Calculated properties

hybrid DFT (HSE06) gives GaAl4P2As3 (I-4m2) a calculated E_gap of 2.1 eV. HISS predicts that a sheet of SnMoS3Se (C2/m) (1 layer) (remark: doubtful) has a calculated E_gap of 0.3 eV. DFT (PBEsol) gives the (11-20) surface of Sr3Bi2 (P-3m1) (5.6 Å film) a calculated E_gap of 0.3 eV. HSE12s predicts that the (11-20) surface of AuCoO2 (R-3m) (10.0 Å film) has a calculated E_gap of 1.1 eV. DFT (r2SCAN) gives ZrTiCo2Ge2 (Cm) a calculated E_gap of 0.0 eV. r2SCAN-L predicts that La4Pt4MgIn (P4/m) has a calculated E_gap of 0.0 eV. mBJ gives SbNO (Cc) a calculated E_gap of 3.0 eV. HISS predicts that the (110) surface of Mn3Fe3Ni4 (P4/mmm) (3.5 Å film) has a calculated E_gap of 0.0 eV. r2SCAN+D3(BJ)-ATM gives the (001) surface of Sc4CSn2 (I4/mmm) (7.4 Å film) a calculated E_gap of 0.4 eV. HISS predicts that a (110) slab of SrV3O8 (C2/m) (14.0 Å slab) has a calculated E_gap of 3.5 eV. PBEsol+DMFT gives ScMnGe (P4/nmm) a calculated E_gap of 0.0 eV. HSE12s gives ZrInTe (I4/mmm) a calculated E_gap of 0.0 eV. r2SCAN+rVV10 predicts that a (010) slab of YNiZn3 (P21/m) (8.0 Å slab) has a calculated E_gap of 0.0 eV. PBEsol+D3(BJ) gives Na3LuAs2 (C2/m) a calculated E_gap of 0.6 eV. hybrid DFT (HSE06) gives a (010) slab of V2HfMoO8 (Cmm2) (10.0 Å slab) a calculated E_gap of 0.0 eV. GW (G0W0 from r2SCAN) predicts that SiGe (Fmmm) has a calculated E_gap of 0.5 eV. In the lab, Si0.5Ge0.5 (alloy, amorphous) shows an optical gap of 1.43 eV (film, hydrogenated a-Si,Ge:H, about 50 at.% Ge, magnetron sputtered, Tauc plot). DFT (PBEsol) gives Sc2CrMnCSi2 (Cm) a calculated E_gap of 0.0 eV. hybrid DFT (HSE06) gives RuCo2Ni (P-6m2) a calculated E_gap of 0.0 eV. hybrid DFT (HSE06) predicts that a (10-10) slab of HfOsAs (P-62m) (5.6 Å slab) has a calculated E_gap of 0.0 eV. Experimentally, bulk HfOsAs (C22 (Fe2P type), P-62m) has a band gap of 0 eV (a metal, no gap). hybrid DFT (HSE06) predicts that a (11-20) slab of Ba2AgAuAs2 (P-6m2) (6.8 Å slab) has a calculated E_gap of 0.5 eV. hybrid DFT (HSE06) gives the (100) surface of AlBN2 (P-4m2) (4.2 Å film) a calculated E_gap of 2.4 eV. hybrid DFT (HSE06) gives a (0001) surface slab of TiGe2 (~11 Å thick, outermost Ti replaced by V) a calculated E_gap of 0.0 eV. DFT (PBEsol) gives a (110) slab of Hf2Ti3CN4 (I4mm) (4.4 Å slab) a calculated E_gap of 0.0 eV. HSE06+D3 gives a two-dimensional (2D) nanosheet of Ca2CdI6 (P-31m) (4-layer-thick film) (remark: doubtful: the cell may not be fully relaxed) a calculated E_gap of 3.6 eV. hybrid DFT (HSE06) gives the (100) surface of TiSiO4 (P-421m) (4.4 Å film) a calculated E_gap of 5.0 eV. hybrid DFT (HSE06) predicts that a (110) slab of monoclinic Pt3Si (9.1 Å slab) has a calculated E_gap of 0.0 eV. HISS gives a (001) slab of NaGaAs (C2/m) (7.1 Å slab) a calculated E_gap of 1.3 eV. EV93 predicts that a (010) slab of In2F3 (C2/m) (4.3 Å slab) has a calculated E_gap of 2.1 eV. MS-B86bl predicts that a (110) slab of ScAu2Al (Fm-3m) (11.5 Å slab) has a calculated E_gap of 0.0 eV. In the lab, bulk ScAu2Al (Fm-3m) shows a band gap of 0 eV (a metal, no gap). HISS gives a (001) surface slab of Mg4In5Ga (thickness t ≈ 14 Å (ordered-cell indices), Hg substitution at the outermost In sites) a calculated E_gap of 0.0 eV. r2SCAN+rVV10 predicts that the (110) surface of HfTiMnRh (P4mm) (10.9 Å film) (remark: doubtful) has a calculated E_gap of 0.0 eV. DFT (PBEsol) predicts that a (110) slab of ZrTi2Mn (P4/mmm) (8.5 Å slab) has a calculated E_gap of 0.0 eV.